PBEsol predicts that rhombohedral Au$_{6}$CdZrSe$_{6}$ (gold cadmium zirconium selenide) (space group R3, no. 146) has a bulk modulus of 17 GPa.

PET-OMat-S (machine-learned potential) predicts that cubic TiLi$_{2}$Al intermetallic (space group Fm-3m, no. 225) has a bulk modulus of 53 GPa.

GFN1-xTB (tight binding) predicts that orthorhombic Al$_{3}$P$_{2}$As (space group Imm2, no. 44) (at the lattice parameters of Ga$_{3}$P$_{2}$As) has a bulk modulus of 49 GPa.

r2SCAN predicts that bcc elemental iron (space group Im-3m, no. 229) has a bulk modulus of 176 GPa. As measured, it has a bulk modulus of 164 GPa (alpha (bcc), powder, 298 K, X-ray diffraction in diamond anvil cell).

PBEsol gives cubic lead titanium oxide a bulk modulus of 190 GPa. When PbTiO3 (tetragonal perovskite, P4mm) is measured, the bulk modulus is 82.4 GPa (powder, 298 K, Birch-Murnaghan fit, K0' fixed at 4, diamond-anvil X-ray diffraction).

SevenNet-l3i5 (machine-learned potential) gives rock-salt MgS (space group Fm-3m) a bulk modulus of 73 GPa. As measured, it has a bulk modulus of 78.9 GPa.

MACE-MPA-0 (machine-learned potential) predicts that In4PbI6 (space group Pbam) has a bulk modulus of 12 GPa.

PET-OMat-S (machine-learned potential) predicts that Ga5AlBi6 (space group Cm, No. 8) has a bulk modulus of 36 GPa.

PET-OMat-S (machine-learned potential) gives Au (space group Fm-3m) a bulk modulus of 131 GPa. When Au (Fm-3m) is measured, the bulk modulus is 173 GPa (fcc).

PBEsol predicts that MgCdZn2S4 (space group Pm) has a bulk modulus of 67 GPa.

PET-OMAD-S (machine-learned potential) predicts that B2 ScAg (space group Pm-3m) has a bulk modulus of 86 GPa.

r2SCAN gives rock-salt hafnium mononitride (space group Fm-3m, no. 225) a bulk modulus of 292 GPa. In experiments on HfN (Fm-3m), the bulk modulus is 260 GPa.

PET-OMat-S (machine-learned potential) predicts that orthorhombic IrRuGeSi (space group Pmn2$_{1}$, no. 31) has a bulk modulus of 200 GPa.

PET-OMAD-S (machine-learned potential) gives hexagonal BaTaS$_{3}$ (barium tantalum sulfide) (space group P6$_{3}$/mmc, no. 194) a bulk modulus of 52 GPa.

LDA gives rock-salt vanadium mononitride a bulk modulus of 364 GPa. When VN (Fm-3m) is measured, the bulk modulus is 267.7 GPa (film, from elastic constants measured by line-focus acoustic microscopy).

PET-OMAD-S (machine-learned potential) predicts that orthorhombic Cu$_{2}$ZnPbS$_{4}$ (copper zinc lead sulfide) (space group Pmn2$_{1}$, no. 31) has a bulk modulus of 68 GPa.